Simulation summary

Task: estimate the DFT (PBEsol) result for monoclinic WSiC2 in Cm, monoclinic (uniaxial strain ε = +1% along [100]).
Answer: volume per atom 11.6 Å^3/atom

Q: What does PBE+D3(BJ) give for Mo4SSe6Te in Pm (+4.5% uniaxial strain along [010])?
A: The volume per atom is 20.5 Å^3/atom.

Task: estimate the MACE-MPA-0 (machine-learned potential) result for V3C2 in Pnma.
Answer: lowest optical-branch frequency at the BZ center (negative for an imaginary mode) 112.9 cm^-1

Task: estimate the DFT (PBE) result for orthorhombic SnFeGe in Ima2, orthorhombic (spin-unpolarized) (remark: doubtful).
Answer: average DOS within approximately ±0.4 eV of the Fermi level 0.971 states/eV per atom

Q: What does Stillinger-Weber (force field) give for trigonal ordered Cd0.875Zn0.125Se in P3m1, trigonal?
A: The G_Hill is 30.63 GPa, the aggregate Young's modulus Y (VRH) is 77.54 GPa, the elastic stiffness c11 is 101.0 GPa, the elastic stiffness c12 is 36.22 GPa, the elastic stiffness c13 is 30.83 GPa and the elastic stiffness c33 is 98.81 GPa.

Q: What does non-SCC DFTB (tight binding) give for coesite (SiO2) ((001)-plane biaxial strain: +1.5%)?
A: The strain-induced change in total energy is 2.914 meV/atom and the average in-plane stress (tensile positive) is 2.889 GPa.

Q: What does PET-OMat-S (machine-learned potential) give for orthorhombic TiSiO4 in Pmma, orthorhombic ((001)-plane biaxial strain: +2.25%)?
A: The volume per atom is 21.0 Å^3/atom.

Q: What does MACE-MPA-0 (machine-learned potential) give for NiCuAl in Cm (-1.2% uniaxial strain along [001])?
A: The strain-induced change in total energy is 0.584 meV/atom and the tension-positive uniaxial stress is -1.326 GPa.

Task: estimate the SevenNet-l3i5 (machine-learned potential) result for tetragonal PbHfO3 in P4mm, tetragonal.
Answer: volume per atom 14.5 Å^3/atom
When PbHfO3 (Pbam) is measured, the volume is 14.10 Å³/atom (100 K, diffraction).

Task: estimate the SevenNet-0 (machine-learned potential) result for NaFeSn in P63/mmc (remark: not the ground state).
Answer: bulk modulus B_0 43 GPa

Q: What does r2SCAN meta-GGA give for Cd2Ru2O7 in Fd-3m?
A: The average DOS within approximately ±0.4 eV of the Fermi level is 0.626 states/eV per atom.

Q: What does DFT (PBEsol) give for tetragonal In3P2As in I-4m2, tetragonal (remark: doubtful: it includes the strain energy of another functional's geometry)?
A: The formation enthalpy is -0.20 eV per atom.